Simulation summary

Compound & Space group & Case & Theory & Remark & Result & measured \\
\hline
D022 TiAl3 & I4/mmm & (100) surface, 5.7 Å film & LDA & doubtful: it includes the strain energy of another functional's geometry & surface energy 2.15 J/m2 & - \\
α-quartz SiO₂ & - & - & PBE & - & calculated band gap 5.72 eV & band gap = 9.0 eV (quartz, approximate) \\
TaWMo & No. 42 & (010)-oriented surface, film thickness 4.5 Å & EAM (force field) & - & surface energy 2.24 J/m2 & - \\
Ir2PtPdSi4 & Pm & - & r2SCAN & - & calculated band gap 0.00 eV & - \\
inverse perovskite Sc₃AlN & - & - & PBEsol & - & lattice constant a 4.375 Å & a = 4.4 Å (cubic) \\
CrNbO₄ & No. 119 & (100)-oriented surface, film thickness 7.7 Å & LDA & - & largest spin moment on one atom 2.253 μB & - \\
SnSSe & No. 156 & neutral Se vacancy (site 1 of 2), 24-atom host supercell & LDA & - & net spin moment of the cell 0.022 μB; largest spin moment on one atom 0.003 μB & - \\
Si₂CGe & No. 160 & substitutional Al impurity at the Si site (3-fold site), +0.5% biaxial strain in the (0001) plane (indexed on the ordered cell), 12.5% Al doping & r2SCAN & - & density of states within about 0.4 eV of the Fermi level 0.108 states/eV per atom & - \\
Co₂MnWP₂ & No. 31 & - & WC & - & magnetic moment 0.57 μB/atom & - \\
Sn₂Si₃CGe₄ & No. 8 & - & RPBE & doubtful: it includes the strain energy of another functional's geometry & formation energy 0.27 eV/atom & - \\
MgCdZn₃Se₅ & No. 44 & (100)-oriented surface, film thickness 8.2 Å & HSEsol & - & electron affinity 3.70 eV & - \\
InGaPAs & R3m & (11-20) surface, 6.2 Å film & HSE06@PBE & - & calculated band gap 1.11 eV & - \\
HgMgTe₂ & No. 160 & (112̄0)-oriented surface, film thickness 9.2 Å & LDA & - & ionization potential 5.57 eV & - \\
monoclinic Ag₂CO₃ & - & (001)-oriented surface, film thickness 14.8 Å & PBEsol & - & ionization potential 6.20 eV & - \\
Ta2TiVO8 & Cm & - & SevenNet-l3i5 (machine-learned potential) & - & volume 13.5 Å³/atom & - \\
Ti2NbTa2C5 & R3m & - & PBE & - & density of states within about 0.4 eV of the Fermi level 0.307 states/eV per atom & - \\
Ni₂GeSi & No. 26 & - & r2SCAN+rVV10 & - & volume 12.5 Å³/atom & - \\
AuCu₅Sn₆ & No. 164 & - & r2SCAN & - & density of states within about 0.4 eV of the Fermi level 0.325 states/eV per atom & - \\
VWCN & R3m & - & MACE-MPA-0 (machine-learned potential) & - & formation energy -0.43 eV/atom & - \\
Ag₂Cd & No. 71 & (001)-oriented surface, film thickness 18.0 Å & PBE & - & mean distance to the nearest neighbour 2.924 Å; distance between the film's outermost nuclei 16.23 Å; shortest distance between two atoms 2.885 Å & - \\
Si3GeSn2 & P3m1 & Bi substituting for Sn (site 1 of 2), 25% Bi & revTPSS & - & density of states within about 0.4 eV of the Fermi level 0.251 states/eV per atom & - \\
GaAl3O6 & R3 & neutral O interstitial, 40-atom cell & mBJ & - & calculated widest gap near the Fermi level 6.392 eV; calculated gap between filled and empty levels 6.392 eV & GaAl3O6 (alloy, R-3c): band gap = 7.88 eV (film, XPS energy-loss onset) \\
TaSi₂ & No. 151 & substitutional Hf impurity at the Ta site, substitution level 1/9 & r2SCAN & - & substitution energy -0.12 eV & - \\
rutile CrO₂ & - & (100)-oriented surface, film thickness 4.4 Å & PBEsol & - & density of states within about 0.2 eV of the Fermi level 0.345 states/eV per atom; spin polarisation near the Fermi level 100 %; largest spin moment on one atom 1.967 μB & - \\